Simulation summary

## trippkeite (copper(II) metaarsenite)
RPBE results
remark: it relaxed far from the starting structure
cell volume per atom: 23 A^3/atom
measured: volume = 14.65 Å³/atom (diffraction)

## tetragonal thallium indium selenide [#140]
r²SCAN0 results
C33: 85.8 GPa
C44: 11.9 GPa
C66: 11.5 GPa
measured: C33 = 83.54 GPa (single crystal, ultrasonic pulse-echo overlap), C44 = 11.88 GPa (single crystal, ultrasonic pulse-echo overlap), C66 = 11.24 GPa (single crystal, ultrasonic pulse-echo overlap)

## CoB (cobalt monoboride) [#62]
r²SCAN0 results
formation energy from the elements: 0.1 eV per atom

## Cr2(SO4)3 (chromic sulphate) [#148]
rVV10 results
remark: in its own antiferromagnetic order
total magnetic moment per atom: 0.0 μ_B/atom

## C15 Laves phase CeIr2
r²SCANh results
cell volume per atom: 19 A^3/atom

## galena (PbS) [Fm-3m]
PBE results
unit-cell edge length a: 6.008 angstrom
measured: a = 5.935 Å

## DyAs (dysprosium monoarsenide) [#225]
vdW-DF-cx results
unit-cell edge length a: 5.745 angstrom
measured: a = 5.78 Å (diffraction)

## ReSi (rhenium monosilicide) [#198]
r²SCAN+rVV10, corrected for spin-orbit coupling results
formation energy from the elements: -0.3 eV per atom
measured: formation enthalpy = -0.273 eV/atom (cubic, 298 K, uncertainty 20.9 kJ/mol)

## Ce7Ni3 [#186]
LDA results
remark: it relaxed far from the starting structure
Ce spin moment: 0.00 μ_B

## CdMoTeO6 [P-421m]
PBE+D3 results
remark: D3 may have made this false
cell volume per atom: 14 A^3/atom
measured: volume = 14.07 Å³/atom (293 K, diffraction)

## Dy2S3 (dysprosium sesquisulfide) [#62]
PBE results
formation energy from the elements: -2.1 eV per atom

## pyrochlore ytterbium dititanate
AM05 results
unit-cell edge length a: 10.011 angstrom
measured: a = 10.02 Å (cubic pyrochlore, 250 K, neutron powder diffraction)